Computed values

We ran r²SCAN+U on KVWCl6 in P3, trigonal and found that its V/N is 30 A^3/atom.
As measured, Nb3B4 (Immm) has a volume of 10.97 Å³/atom (diffraction). When Nb3B4 in Immm, orthorhombic is calculated with PBE, the V/N is 11 A^3/atom.